Calculated properties

Compound, Space group, Case, Theory, Volume [Å³ per atom], measured
Mg2Zn2S3Se, R3m, -, DFT-r2SCAN, 21.9, -
CaZnGe, No. 194, -, HISS, 21.9, -
AuCrS₂, No. 166, -2% biaxial strain in the (10-10) plane, r²SCAN50, 18.9, unstrained AuCrS2 (R3m): volume = 18.78 Å³/atom (diffraction)
TiIrGe, No. 187, -1.5% uniaxial strain along [0001], PET-OMat-S (machine-learned potential), 15.1, -
YCuS₂, No. 156, -, SevenNet-0+D3(BJ) (machine-learned potential), 19.7, YCuS2 (Pnma): volume = 21.06 Å³/atom (diffraction)
Cu₂CdGeSSe₃, No. 8, at 2 GPa, OFR2, 21.3, -
In4GaPSb4, R3m, -, DFT-PBEsol, 31.5, -
PtPd₂In₃, No. 123, -, DFT-PBEsol, 17.2, -
moganite (silica), -, +0.5% biaxial strain in the (010) plane, MACE-MPA-0 (machine-learned potential), 13.9, "unstrained SiO2 (C2/c): volume = 12.67 Å³/atom (298 K, diffraction)"
ordered Si₀.₅Ge₀.₂₅Sn₀.₂₅, No. 8, -0.5% uniaxial strain along [010], DFT-HSE06, 24.9, -
ordered Ba₂Sb₀.₇₅As₀.₂₅, No. 38, -, DFT-r2SCAN, 42.4, -
Rh7In, Fm-3m, -, r²SCAN+rVV10, 14.2, -
Ba₂CaSeO₆, No. 225, -, DFT-r2SCAN, 13.8, -
CsNaMgSe₂, No. 119, -, DFT (LDA), 28.2, -
Sc2InAl2N5, C2/m, +1% biaxial strain in the (001) plane, DFT-PBEsol, 10.5, -
Sr₂GeO₄ (strontium orthogermanate), No. 40, -, PET-MAD-S 1.6+D3(BJ) (machine-learned potential), 15.3, -